r2SCAN+SOC gives intermetallic Hf2TaSn [Cmcm, no. 63] a mean atomic volume of 20 Å³/atom. HSE06 predicts that SrMo2Si2C [P4/mmm, no. 123] has a mean atomic volume of 16 Å³/atom. vdW-DF2 predicts that Ga2PAs [P3m1, no. 156] (ε_biax = -0.5% in the (0001) plane) has a mean atomic volume of 24 Å³/atom. MACE-MPA-0 (machine-learned potential) predicts that TiNi2P2 [P-3m1] has a mean atomic volume of 13 Å³/atom. Measurements on unstrained BaZnBO3F (P-6) find a volume of 13.59 Å³/atom (diffraction). r²SCAN gives BaZnBO3F [P-6, no. 174] (ε_biax = +3% in the (11-20) plane) a mean atomic volume of 14 Å³/atom. MACE-MPA-0+D3(BJ) (machine-learned potential) gives In4PAsSb2 [R3m, no. 160] (P = 2 GPa) a mean atomic volume of 30 Å³/atom. r²SCAN gives CsNaZnS2 [I-4m2] a mean atomic volume of 26 Å³/atom. As measured, YNbO4 (C2/c) has a volume of 12.22 Å³/atom (diffraction). MACE-MPA-0 (machine-learned potential) gives tetragonal YNbO4 [I4_1/a, no. 88] a mean atomic volume of 13 Å³/atom. LDA gives ScAgCuAl [F-43m] a mean atomic volume of 15 Å³/atom. rMS-RPBEl predicts that LiCd2InSe2S2 [Fmm2, no. 42] has a mean atomic volume of 27 Å³/atom. HSE06 predicts that Nb2Ti2CN2 [Imm2, no. 44] has a mean atomic volume of 11 Å³/atom. HSE06 gives cadmium mercury zinc sulfide (CdHg3ZnS5) [R3m, no. 160] (P = 1 GPa) a mean atomic volume of 24 Å³/atom. r2SCAN+D3(BJ) predicts that Ca4BiTeSBr [I-4m2, no. 119] has a mean atomic volume of 29 Å³/atom. HISS gives Fr6H2BrCl3 [Cm] (+1.5% biaxial strain in the (100) plane) a mean atomic volume of 43 Å³/atom. Measurements on unstrained Ca3SnO (Pm-3m) find a volume of 22.59 Å³/atom (diffraction). r²SCAN gives antiperovskite Ca3SnO [Pm-3m, no. 221] (ε_biax = +1.5% in the (111) plane) a mean atomic volume of 23 Å³/atom. As measured, ZnS (8-layer polytype, P63mc) has a volume of 19.71 Å³/atom (diffraction). Stillinger-Weber (force field) gives 6H-ZnS [P6_3mc, no. 186] a mean atomic volume of 20 Å³/atom. Experiment gives CaNi2Si (P63/mmc) a volume of 17.16 Å³/atom (diffraction). r²SCAN gives calcium nickel silicide (CaNi2Si) [R-3m, no. 166] a mean atomic volume of 17 Å³/atom. PET-OMat-S (machine-learned potential) predicts that yttrium platinum telluride (Y2Pt2Te) [P-6m2, no. 187] has a mean atomic volume of 26 Å³/atom. r²SCAN predicts that intermetallic LaPt3Ga4 [P4/mmm, no. 123] has a mean atomic volume of 19 Å³/atom. r2SCAN+SOC predicts that intermetallic Ag2In3Al3 [R32, no. 155] has a mean atomic volume of 20 Å³/atom. SCAN+rVV10 predicts that ScSb2O4Cl [P4/mmm, no. 123] has a mean atomic volume of 14 Å³/atom. EAM (force field) gives intermetallic NiPt3Cu8 [P-3m1, no. 164] a mean atomic volume of 12 Å³/atom. PBEsol predicts that Zr3Ti3Ge2Si [P-62m, no. 189] has a mean atomic volume of 17 Å³/atom. As measured, unstrained PdSn2 (I41/acd) has a volume of 21.37 Å³/atom (diffraction). PBEsol predicts that PdSn2 [Fm-3m] (+1.5% uniaxial strain along [001]) has a mean atomic volume of 22 Å³/atom. LDA gives intermetallic KSrMg4 [F-43m, no. 216] a mean atomic volume of 30 Å³/atom. As measured, HfSiO4 (I41/amd) has a volume of 10.73 Å³/atom (diffraction). BEEF-vdW gives HfSiO4 [I4_1/amd, no. 141] a mean atomic volume of 11 Å³/atom. r2SCAN+D3(BJ) predicts that SiCl3Br [Pmn21] has a mean atomic volume of 30 Å³/atom. WC gives CdAlPSe [R3m, no. 160] a mean atomic volume of 24 Å³/atom. HSE06 predicts that intermetallic Ti4RhIn [P4/mmm, no. 123] (remark: doubtful: it relaxed to a cell whose proportions differ from the given one's by over 8%) has a mean atomic volume of 17 Å³/atom. Measurements on unstrained CeCoGe3 (I4mm) find a volume of 18.34 Å³/atom (diffraction). r²SCAN predicts that cerium cobalt germanide (CeCoGe3) [I4mm, no. 107] (+1% uniaxial deformation along [100]) has a mean atomic volume of 18 Å³/atom. In the lab, unstrained SeO2 (P42/mbc) shows a volume of 14.58 Å³/atom (139 K, diffraction). MACE-MPA-0+D3(BJ) (machine-learned potential) predicts that SeO2 [P42/mbc] (-3% biaxial strain in the (001) plane) has a mean atomic volume of 14 Å³/atom. PET-OMat-S (machine-learned potential) predicts that intermetallic CaLaZn4 [Imm2, no. 44] has a mean atomic volume of 22 Å³/atom.